With r²SCAN, we obtain for orthorhombic Ni<sub>7</sub>AgIn<sub>4</sub> intermetallic in Imm2 (at 2.5 GPa) a density of states within about 0.4 eV of the Fermi level of 0.656 states/eV per atom.
Calculations on Ru2Ir9Co in P4/mmm with r²SCAN yield a density of states within about 0.4 eV of the Fermi level of 0.924 states/eV per atom, a spin polarisation near the Fermi level of -2.61 % and a largest spin moment on one atom of 1.990 μB.
With GGA-PBEsol, we obtain for tetragonal CrPt<sub>2</sub>Cd intermetallic in P4/mmm (-2.4% uniaxial strain along [110]) a density of states within about 0.4 eV of the Fermi level of 0.685 states/eV per atom, a largest spin moment on one atom of 1.992 μB, an energy relative to the unstrained cell of 5.205 meV/atom and a uniaxial stress, positive in tension of -4.576 GPa.
Calculations on trigonal C<sub>6</sub>Si<sub>2</sub>Ta<sub>3</sub>Zr in P3m1 with BLYP yield a density of states within about 0.4 eV of the Fermi level of 0.275 states/eV per atom.
With N12, we obtain for orthorhombic Ag<sub>2</sub>CuInS<sub>4</sub> (silver copper indium sulfide) in Ama2 a density of states within about 0.4 eV of the Fermi level of 0.676 states/eV per atom.
With GGA-PBEsol, we obtain for NaVO2 in P2/c a density of states within about 0.4 eV of the Fermi level of 0.567 states/eV per atom and a largest spin moment on one atom of 1.314 μB. In the lab, NaVO2 (C2/m) shows an ordered moment of 0.98 μB (powder, for V).
With r²SCAN, we obtain for monoclinic La<sub>8</sub>P<sub>4</sub>SSe<sub>2</sub> in C2/m (-2.4% uniaxial strain along [010]) a density of states within about 0.4 eV of the Fermi level of 0.542 states/eV per atom, an energy relative to the unstrained cell of 8.324 meV/atom and a uniaxial stress, positive in tension of -3.960 GPa.
With N12, we obtain for orthorhombic V<sub>3</sub>MoC<sub>4</sub> (vanadium molybdenum carbide) in Imma a density of states within about 0.4 eV of the Fermi level of 0.612 states/eV per atom.